crystal & symmetry & system & method & remark & result & lab value \\
\hline
HfSr2GeO6 & Fm-3m & - & GW (G0W0@PBE) & - & calculated lowest direct bandgap 5.938 eV & - \\
CrCuCaF6 & P-31c & - & DFT-r2SCAN & - & largest single-site spin moment (m_max) 2.910 μB & - \\
SbMnSe3 & C2/m & - & rev-vdW-DF2 & - & calculated bandgap 0.00 eV & - \\
Ga6Te3Se2S & - & ultrathin sheet & PBE+D3(BJ) & doubtful & conduction band minimum below the vacuum level 4.02 eV & - \\
open-framework Si (Si24) & Cmcm & - & DFT-PBE & - & lowest ω_opt(Γ) (< 0 if imaginary) 57.62 1/cm & - \\
TaTiGe2 & Pmm2 & - & DFT-PBEsol & - & ΔEf -0.37 eV atom⁻¹ & - \\
HfMo5N6 & P-31m & - & MACE-MPA-0 (machine-learned potential) & - & bulk elastic modulus 374 GPa & - \\
CuNaSe & P4/nmm & uniaxial [110] strain of -1% & DFT-PBEsol & - & unit-cell parameter a 4.017 Å; c 6.830 Å; ρ 4.988 g/cm3; average nearest-neighbor distance ⟨dNN⟩ 2.651 Å; d_min(Cu–first shell) 2.511 Å; maximum first-shell bond length around copper 2.511 Å & unstrained CuNaSe (P4/nmm): a = 4.1, c = 6.82 Å (diffraction) \\